DFT results

Within vdW-DF-C09, a Cr dopant on a Mn site (CrMn) in CFKMnO3 (space group P-6c2) (1 in 6) (remark: not the ground state) is found to have a calculated widest gap near the Fermi level of 1.041 eV and a calculated gap between filled and empty levels of 1.041 eV.
Within AM05, an Y dopant on a vanadium site (Y_V) in zircon O4ScV (1 in 6) is found to have a calculated widest gap near the Fermi level of 2.241 eV and a calculated gap between filled and empty levels of 2.241 eV. In the lab, undoped O4ScV (I41/amd) shows an optical gap of 3.49 eV (77 K, lowest band of the luminescence excitation spectrum).
Within r²SCAN+rVV10, an Yb dopant on a Lu site (Yb_Lu) in zircon-type LuO4V (1 in 6) is found to have a calculated widest gap near the Fermi level of 2.571 eV and a calculated gap between filled and empty levels of 0.000 eV. In the lab, LuO4V (I41/amd) shows an optical gap of 3.76 eV (at an unstated temperature, by optical absorption, on a single crystal).
A W dopant on a Ge site (WGe) in wurtzite-stannite Cu2GeS4Zn (space group Pmn2_1) (1 in 4) was studied in BLYP (remark: doubtful), where its calculated widest gap near the Fermi level equals 0.399 eV. In experiments on undoped Cu2GeS4Zn (orthorhombic, Pmn21), the band gap is 2.1 eV.
Within hybrid DFT (HSE06), an Y dopant on a Ta site (YTa) in orthorhombic LaO4Ta (1 in 4) is found to have a calculated widest gap near the Fermi level of 5.091 eV and a calculated gap between filled and empty levels of 5.091 eV.
A neutral Zr-on-Mn antisite in MnV2ZrO6 (space group R3) (40-atom cell) was studied in DFT (r2SCAN), where its calculated widest gap near the Fermi level equals 0.523 eV and its calculated gap between filled and empty levels equals 0.000 eV.
Within hybrid DFT (HSE06), a Sr dopant on a Ba site (SrBa) in BaF6Os (space group R-3m) (1 in 4) (remark: doubtful) is found to have a calculated widest gap near the Fermi level of 2.180 eV.
ordered Sn0.2Ge0.8S0.4Te0.6 (space group Cm) was studied in hybrid DFT (HSE06), where its calculated widest gap near the Fermi level equals 0.654 eV and its calculated gap between filled and empty levels equals 0.654 eV.
Within GFN1-xTB (tight binding), AlAs2B4P3 (space group R3m) is found to have a calculated widest gap near the Fermi level of 0.471 eV and a calculated gap between filled and empty levels of 0.471 eV.
Al7As8Cd2GeS2 (space group Pm) (close pair) was studied in DFT-PBEsol (remark: doubtful: a label or description may not fit the structure that was computed), where its calculated widest gap near the Fermi level equals 0.519 eV.
Within HSE06+SOC, a neutral Sc vacancy in RbScCr2O8 (space group C2/m) (48-atom cell) (remark: doubtful: the cell, or its vacuum, may be too small for this result) is found to have a calculated widest gap near the Fermi level of 2.262 eV, a calculated gap between filled and empty levels of 0.400 eV, a net spin moment of the cell of 1 μB and a largest spin moment on one atom of 0.144 μB.
NiO6PoSr2 (space group C2/m) was studied in PBEsol0, where its calculated widest gap near the Fermi level equals 1.076 eV and its calculated gap between filled and empty levels equals 1.076 eV.
Ba3GeO5 (space group P-43m) was studied in DD-r²SCANH, where its calculated widest gap near the Fermi level equals 5.097 eV and its calculated gap between filled and empty levels equals 5.097 eV.
Within hybrid DFT (HSE06), K8CaSe9 (space group Cm) (middle pair) is found to have a calculated widest gap near the Fermi level of 1.034 eV and a calculated gap between filled and empty levels of 1.034 eV.
Within DFT-PBEsol, a Ga dopant on a Zn site (GaZn) in BeP4Si2Zn (space group I-4) (1 in 4) is found to have a calculated widest gap near the Fermi level of 1.115 eV and a calculated gap between filled and empty levels of 0.000 eV.
A P dopant on a Se site (PSe) (site 1 of 2) in AlLa5Se8 (space group I-4) (1 in 16) was studied in DFT-PBEsol, where its calculated widest gap near the Fermi level equals 0.266 eV and its calculated gap between filled and empty levels equals 0.000 eV.
Within r²SCAN+rVV10, AgGaMgSe3 (space group Cm) is found to have a calculated widest gap near the Fermi level of 0.740 eV and a calculated gap between filled and empty levels of 0.740 eV.
A S dopant on an O site (SO) in Ba2BiKO (space group P2/m) (1 in 6) was studied in hybrid DFT (HSE06), where its calculated widest gap near the Fermi level equals 0.773 eV and its calculated gap between filled and empty levels equals 0.773 eV.
Within DFT (r2SCAN), a neutral Y-site vacancy (VY) (next to 4 S and 2 Se) in AgSSeY (space group Cmm2) (32-atom cell) is found to have a calculated widest gap near the Fermi level of 1.014 eV and a calculated gap between filled and empty levels of 0.000 eV.
Within r²SCAN+D3(BJ), a neutral Ga-on-In antisite (GaIn) (next to 2 As and 2 P) in ordered In0.6Ga0.4P0.2As0.8 (space group Cm) (30-atom cell) is found to have a calculated widest gap near the Fermi level of 0.531 eV and a calculated gap between filled and empty levels of 0.531 eV.
A neutral Ge-on-Sn antisite in SnGe9Si2 (space group P-4m2) (48-atom cell) was studied in hybrid DFT (HSE06), where its calculated widest gap near the Fermi level equals 0.717 eV and its calculated gap between filled and empty levels equals 0.717 eV.
Within hybrid DFT (HSE06), a N dopant on an O site (NO) (site 5 of 5) in Bi2Cs2O5 (space group P1) (10% N) (remark: doubtful: the result may have an error that comes from the set-up or the analysis) is found to have a calculated widest gap near the Fermi level of 1.225 eV.
Within hybrid DFT (HSE06), Fe substituting for Si in monoclinic Cu2SiS3 (space group Cc) (1 in 6) (remark: doubtful) is found to have a calculated widest gap near the Fermi level of 1.266 eV. Measurements on undoped Cu2SiS3 (Cc) find a band gap of 2.56 eV (powder).
Within r²SCAN+D3(BJ), a S dopant on a F site (SF) in Cs3F3O3Te (space group R3) (1 in 9) (remark: doubtful) is found to have a calculated widest gap near the Fermi level of 1.973 eV.